* tetragonal Fe5Co3Pt2 (P4/mmm): GGA-PBE total magnetic moment per atom 2.03 μB per atom
* orthorhombic TiMo2PtTe8 (Pmm2): LDA D(E) averaged from about 0.4 eV below to about 0.4 eV above E_F 0.274 states/eV per atom
* trigonal ordered Ge0.4Si0.6C (P3m1): PET-OMat-S (machine-learned potential) cell volume per atom 11.2 A^3/atom
* SnSi3C4 (P3m1), +2.25% biaxial strain in the (0001) plane, other dimensions held: GFN1-xTB (tight binding) E_strain 18.35 meV per atom, average in-plane stress (tensile positive) 10.55 GPa
* rhombohedral RuCo4Si10 (R-3m), +3% strain along [0001], no Poisson relaxation: PET-OMat-S (machine-learned potential) E_strain 8.061 meV per atom, longitudinal stress in uniaxial tension (+) or compression (−) 6.252 GPa
* cubic CuIn4GaS8 (F-43m): LDA (VWN) D(E) averaged from about 0.4 eV below to about 0.4 eV above E_F 0.086 states/eV per atom
* face-centered cubic gold: MACE-MPA-0 (machine-learned potential) arithmetic mean of the Voigt and Reuss shear moduli 19.48 GPa, Young's modulus (Voigt–Reuss–Hill average) 55.76 GPa, elastic tensor component C11 151.0 GPa, elastic tensor component C12 127.3 GPa, elastic tensor component C44 27.17 GPa, Voigt-Reuss-Hill Poisson ratio ν_VRH 0.431; vs experiment: shear modulus 28.5 GPa (polycrystal, hard drawn), Young's modulus 78 GPa (293 K), C11 186 GPa (fcc), C12 157 GPa (fcc, single crystal, 298 K), C44 42 GPa (fcc), Poisson's ratio 0.42 (fcc, as drawn)
* V2AlC MAX phase (P63/mmc): GGA-PBEsol D(E) averaged from about 0.2 eV below to about 0.2 eV above E_F 0.547 states/eV per atom
* α-chromic oxide, P = 10 GPa: GGA-PBE unit-cell parameter a 4.859 Å, unit-cell edge length c 13.68 Å, mass density 5.413 g/cc, average nearest-neighbor distance ⟨d_NN⟩ 1.936 Å; vs experiment: Cr2O3 (R-3c) at ambient pressure: density 5.18 g/cm³; Cr2O3 (rhombohedral, R-3c) at ambient pressure: a = 4.959, c = 13.594 Å
* cubic tin ditelluride (Fd-3m), (001) in-plane biaxial strain of +1.5%: PET-MAD-S 1.6 (machine-learned potential) cell volume per atom 34.1 A^3/atom
* orthorhombic Zr3Ag3Zn2 (Pmm2): PET-OMat-S (machine-learned potential) frequency of the lowest Γ-point optical mode (negative values denote imaginary frequencies) -51.67 cm-1
* simple cubic arsenic: LDA D(E) averaged from about 0.4 eV below to about 0.4 eV above E_F 0.413 states/eV per atom
* orthorhombic InBN2 (Amm2): vdW-DF-C09 (remark: doubtful: it includes the strain energy of another functional's geometry) formation energy per atom -0.42 eV/atom
* rhombohedral ordered In0.2Ga0.8As (R3m): GGA-PBE formation energy per atom -0.31 eV/atom
* monoclinic Cs4SnTeS3 (Cc): LDA computed bandgap 1.47 eV
* rhombohedral ordered Cd0.4Zn0.6S0.6Se0.4 (R3m), (0001) in-plane biaxial strain of -0.8%: SevenNet-0 (machine-learned potential) cell volume per atom 23.7 A^3/atom
* trigonal Pb6SSe3Te2 (P3m1): HSE03 computed bandgap 0.66 eV
* Al3AsSb2 (Imm2), +1.6% biaxial strain in the (001) plane: HSE06@PBE computed direct gap E_g,dir 1.747 eV
* rhombohedral Ag3CuCl2Br2 (R-3m), P = 4 GPa: GGA-PBE relative volume change -7.412 %
* tetragonal Sr2RuSnO6 (I4/m), P = 10 GPa: GGA-PBE D(E) averaged from about 0.2 eV below to about 0.2 eV above E_F 0.485 states/eV per atom, spin polarisation near the Fermi level -99.81 %, maximum site-projected spin moment 1.306 μB
* monoclinic Mn2CoSn3O9 (C2/c): PBE+U formation energy per atom -1.83 eV/atom
* brownmillerite-type Sr2In2O5: HSE06@PBE computed direct gap E_g,dir 2.291 eV
* orthorhombic nickel monogermanide (Pnma), -1.5% uniaxial deformation along [001]: LDA cell volume per atom 12.7 A^3/atom; vs experiment: unstrained NiGe (Pnma): volume 13.40 Å³/atom (diffraction)
* rhombohedral ordered ScIn0.5Ga0.5O3 (R3), (0001) in-plane biaxial strain of +1%: PW91 (remark: doubtful) harmonic mean of the directional hole effective masses 2.671 m₀